With r²SCAN, we obtain for monoclinic Mg₂SiTe₃Se (space group Cm, monoclinic) a V/N of 32.7 A^3/atom. With GGA-PBEsol, we obtain for SrCaO2 (space group R-3m) a lowest ω_opt(Γ) (< 0 if imaginary) of 138.4 cm^-1, a mean electronic dielectric constant ε∞ of 3.894, a linear CTE α_avg (300 K) of 12.64 ppm/°C, a CTE perpendicular to c at room temperature of 13.00 ppm/°C, a linear thermal expansion coefficient parallel to the c axis at room temperature of 11.93 ppm/°C and a mean Gruneisen parameter ⟨γ⟩ (300 K) of 1.639. Calculations on monoclinic BeZn₄Se₂Te₃ (space group Cm, monoclinic) (at a pressure of 1 GPa) with HSE yield a theoretical smallest direct gap of 2.174 eV. Calculations on trigonal HfSnSSe₃ (space group P3m1, trigonal) with GLLB-SC yield a CBM effective mass of 0.43 mₑ. With GGA-PBEsol, we obtain for orthorhombic ordered Nb₃Mo₀.₅W₁.₅ (space group Amm2, orthorhombic) an electronic DOS in a window of about ±0.4 eV centered on the Fermi energy of 0.851 states/eV per atom, a Hill shear modulus of 71.92 GPa, a Hill-averaged Young's modulus of 195.3 GPa, an ω_max(Γ) of the simulation cell of 246.3 cm^-1, a mixing energy relative to Nb₃Mo₂ and Nb₃W₂ in the I4/mmm structure of 0.330 meV atom⁻¹ and a Poisson's ratio (Hill) of 0.358. With HSE, we obtain for trigonal ordered Hf₀.₇₅Ti₀.₂₅Se₁.₂₅Te₀.₇₅ (space group P3m1, trigonal) (at a pressure of 8 GPa) an electronic DOS in a window of about ±0.4 eV centered on the Fermi energy of 0.213 states/eV per atom. Calculations on rhombohedral WSSe (space group R3m, rhombohedral) with HSE06+D3(BJ) yield a V/N of 17.7 A^3/atom. Experimentally, Ni0.5Pt0.5 (alloy, Fm-3m) has an ordered moment of 0.28 μB (for Ni, magnetic diffuse neutron scattering). Calculations on monoclinic NiPt (space group C2/m, monoclinic) with r²SCAN yield an electronic DOS in a window of about ±0.4 eV centered on the Fermi energy of 0.690 states/eV per atom, a degree of spin polarisation around EF of -49.75 % and a highest spin moment of any atom of 0.996 μB. With SevenNet-0 (machine-learned potential), we obtain for monoclinic KAgZn₃S₂O₂ (space group Cm, monoclinic) a V/N of 17.5 A^3/atom. Calculations on hexagonal RuPd₅ (space group P6̄2m, hexagonal) with GGA-PBEsol (remark: doubtful: two programs disagree under PBEsol) yield a ΔHf of 0.14 eV atom⁻¹. With r²SCAN, we obtain for tetragonal BaSrBiF (space group P4/nmm, tetragonal) a ΔHf of -2.15 eV atom⁻¹. Calculations on tetragonal CdHg₂S₃ (space group I4̄m2, tetragonal) with PET-OMAD-S (machine-learned potential) yield a stiffness matrix element C44 of 23.84 GPa, a Poisson's ratio (Hill) of 0.383, a longitudinal wave speed cL in a polycrystal of 3.436 km s⁻¹, a polycrystalline transverse sound velocity of 1.497 km s⁻¹ and a Debye temperature from elastic constants of 171.9 K. Calculations on tetragonal LaHfIr₂ (space group P4/mmm, tetragonal) with r²SCAN yield a resistivity ρ at 300 K of 39.7 micro-ohm cm. With optB88-vdW, we obtain for tetragonal ScPt₂In (space group P4/mmm, tetragonal) a theoretical energy gap of 0.00 eV. With r²SCAN, we obtain for Cs2Ti2O5 (space group C2/m) (remark: doubtful) a directionally averaged hole effective mass (harmonic mean) of 4.484 mₑ. With HSE, we obtain for K2AuBi (space group Cmcm) a ΔHf of -0.48 eV atom⁻¹.